Simulation summary

Formula; Symmetry; System; Theory; Remark; Result; lab value
K2Ca3Cu2O4(CO3)2; Cmce; -; r2SCAN; -; "D_calc 3.64 g/cc; ΔE vs. competing phases 13 meV/atom; E_coh 5.22 eV per atom"; -
NaMn2AsTe; P4mm; -; HSE06; -; "calculated smallest direct gap 1.75 eV; D_calc 3.98 g/cc"; -
BrCl3; Immm; no spin; PBE; -; formation energy from the elements 0.01 eV per atom; -
Ti3MnPt2Si3; Amm2; -; r2SCAN; -; "D_calc 8.56 g/cc; ΔE vs. competing phases 18 meV/atom; E_coh 5.65 eV per atom; D(EF) 0.52 per eV per atom"; -
NiPdPt2S4; Cmmm; -; r2SCAN+rVV10; -; "calculated dE_g/d ln V -0.40 eV; pressure coefficient of the energy gap (dE_g/dp) 3.2 meV per GPa; calculated volume deformation potential of the minimum direct band gap -0.40 eV"; -
LuAgF4; Cm; -; HSE06; -; "calculated smallest direct gap 4.46 eV; D_calc 7.77 g/cc; ΔE vs. competing phases 19 meV/atom"; -
ThB2C; R-3m; -; r2SCAN; -; "D_calc 8.89 g/cc; E_coh 7.08 eV per atom; D(EF) 0.17 per eV per atom"; -
pyrargyrite (silver thioantimonite); -; gap: HSE06, wavelength: 589, thickness: 500; r2SCAN+rVV10 with independent particles and HSE06's gap, where absorption reaches 1 per μm; by direct transitions alone, 0.94 eV above the indirect gap; absorption onset (α = 1 μm⁻¹) 2.40 eV; -
GaI2Br; C2/m; -; optB86b-vdW; -; E_latt 139.9 kJ mol⁻¹; -
Gd2CdS4; I-42d; -; PBE; -; magnetization M 0.00 μ_B/atom; -
chalcopyrite silver gallium sulfide; I-42d; -; r2SCAN; -; ε_elec from r2SCAN 6.21; electronic permittivity = 5.7 (optical reflectivity)
PNH3I3; Cm; -; HSE06; -; calculated smallest direct gap 2.76 eV; -
Tb7OsPt; Cc; -; r2SCAN; 4f moments left out; magnetization M 0.12 μ_B/atom; -
BaVIr5P2; P4/mmm; -; r2SCAN; -; average volume per atom 17.0 Å^3/atom; -
Mn2TlAsTe; I4mm; -; r2SCAN+rVV10; -; "D_calc 6.75 g/cc; ΔE vs. competing phases -6 meV/atom; E_coh 3.39 eV per atom"; -
zirconia (ZrO2); P4/n; -; r2SCAN; -; average volume per atom 10.9 Å^3/atom; ZrO2 (P21/c): volume = 11.88 Å³/atom (diffraction)
Sr2Ag(PO4)2; C2/m; -; r2SCAN; -; "maximum local magnetic moment 0.44 μB; μ_0M_s 0.00 T; ferromagnetic stabilization energy relative to the lowest competing magnetic order -45 meV per magnetic atom"; -
Sr4Co2Fe2O11; Fmmm; -; r2SCAN+U; -; magnetization M 0.00 μ_B/atom; -
Gd4ScN5; R-3m; -; r2SCAN; -; "D_calc 8.48 g/cc; ΔE vs. competing phases 51 meV/atom; E_coh 6.21 eV per atom; D(EF) 0.03 per eV per atom"; -
BaFe2O4; Ima2; transition: Néel; r2SCAN+U fit to orders, Monte Carlo; -; Néel point from a spin-model fit to magnetic orders 731 K; BaFe2O4 (orthorhombic, Cmc21): Néel temperature = 880 K
Y(OH)F2·H2O; Pnma; -; r2SCAN+rVV10; -; formation energy from the elements -2.53 eV per atom; -
LiPt3B; P-62m; -; r2SCAN; -; magnetization M 0.00 μ_B/atom; -
K2VO(P2O7); P4bm; -; r2SCAN+U; -; average volume per atom 14.3 Å^3/atom; volume = 14.28 Å³/atom (diffraction)
TlMoCl6; R-3; -; r2SCAN+U+rVV10; -; average volume per atom 24.0 Å^3/atom; -